Simulation summary

| Crystal | Space group | System | Method | Remark | Result | measured |
|---|---|---|---|---|---|---|
| rubidium lanthanum oxide (RbLaO2) | R-3m, no. 166 | - | SevenNet-0 (machine-learned potential) | - | volume 20.0 Å³ per atom | volume = 19.82 Å³/atom (diffraction) |
| ordered Zr0.5Ti0.5O2 | Pmn2_1, no. 31 | (100) face, film 3.9 angstroms in thickness | MACE-MPA-0 (machine-learned potential) | - | surface energy 0.44 J/m² | - |
| tantalum tungsten nitride (TaWN2) | Pmm2, no. 25 | - | DFT (PBE) | - | density of states within about 0.4 eV of the Fermi level 0.378 states/eV per atom | - |
| Hf1 S1 Se1 | P-3m1, no. 164 | zirconium substituting for hafnium (Zr_Hf) (next to 6 Se), 1 out of 8 | PBE+D3(BJ) | - | lattice constant a 3.660 Å; lattice constant c 11.84 Å; mean distance from the doped site to its 6 nearest neighbours 2.671 Å; change in volume per atom 0.110 % | - |
| Ge1 Mo1 Si7 W3 | Pm, no. 6 | aluminum substituting for silicon (Al_Si) (site 6 of 7), 7.14% Al substitution | LAK | - | density of states within about 0.4 eV of the Fermi level 0.202 states/eV per atom | - |
| Ca2HfZrS6 | R3 | neutral Ca interstitial, 30-atom cell, from the pure elements | PET-OMat-S (machine-learned potential) | - | formation energy -1.73 eV | - |
| scandium cobalt silicide (ScCoSi) | Pnma, no. 62 | (010) face, film 4.0 angstroms in thickness | DFT (PBE) | - | mean distance to the nearest neighbour 2.316 Å; distance between the film's outermost nuclei 2.244 Å; shortest distance between two atoms 2.230 Å | - |
| ordered Ga0.5Al0.5As | P3m1, no. 156 | - | DFT (LDA) | - | computed band gap 0.62 eV | - |
| SrLa intermetallic | - | (11-20)-oriented slab, thickness ≈ 12 Å, Ca substituted for the outermost Sr | DFT (PBEsol) | - | density of states within about 0.2 eV of the Fermi level 1.868 states/eV per atom | - |
| orthorhombic Cu2GeSe3 | - | (100) face, film 6.1 angstroms in thickness | DFT (r2SCAN) | - | work function 5.30 eV | - |
| ordered Hf0.5Zr0.5O2 | Pc, no. 7 | (010) face, film 5.0 angstroms in thickness | DFT (LDA) | doubtful: it includes the strain energy of another functional's geometry | surface energy 1.99 J/m² | - |
| magnesium cobalt oxide (MgCo3O4) | C2/m, no. 12 | (100) face, film 9.5 angstroms in thickness | DFT (PBEsol) | not the ground state | work function 4.13 eV | - |